Computed values

According to r2SCAN, RbAsSe3 in Immm has an electron effective mass of 0.53 m_e.
At the PBEsol level, Sn2Pt2S2Te5Se in Cm (remark: without LO-TO splitting) shows a highest zone-center phonon of 261 cm-1.
At the PBEsol level, ScZnAlO4 in Imma (remark: doubtful) shows a hole mass (harmonic mean over directions) of 1.195 m_e.
According to BLYP, Hf2Nb2Al3 in P6/mmm has a volume of 18.7 Å³/atom.
At the r2SCAN level, CaMg2Se3 in Immm (using the CaMg2S3 cell parameters) shows a theoretical band gap of 2.81 eV.
According to MS-B86bl, BaMgZnGa2 in I-4m2 (remark: doubtful: it includes the strain energy of another functional's geometry) has a formation energy of -0.33 eV/atom.
According to PBEsol, lutetium orthovanadate (LuVO4) in Cmcm has a volume of 14.2 Å³/atom. As measured, LuVO4 (I41/amd) has a volume of 12.80 Å³/atom (298 K, diffraction).
According to HSE03, yttrium monocarbide (YC) in Cmcm (using the YB cell parameters) has a density of states within about 0.2 eV of the Fermi level of 0.457 states/eV per atom and a mean Fermi velocity of 4.923 10⁵ m/s.
At the AIREBO (force field) level, carbon (C) in Fd-3m ((110) biaxial strain, ε = -2.4%) shows a volume of 5.4 Å³/atom. Experiment gives unstrained C (Fd-3m) a volume of 5.67 Å³/atom (293 K, diffraction).
At the WC level, L12 TiPd3 (ε_[111] = -3%, uniaxial) (remark: doubtful: the average over energy may be far from the value at the Fermi level itself, and can even change the other way) shows a density of states within about 0.2 eV of the Fermi level of 0.574 states/eV per atom and a mean Fermi velocity of 2.100 10⁵ m/s.
At the PET-OMat-S (machine-learned potential) level, ZrRhCoAl in F-43m (remark: not the ground state) shows a longitudinal speed of sound in a polycrystal of 5.553 km/s, a transverse speed of sound in a polycrystal of 2.689 km/s and an elastic Debye temperature of 364.4 K.
According to r2SCAN, CaOs2Al3 in P4/mmm has a density of states within about 0.2 eV of the Fermi level of 0.637 states/eV per atom.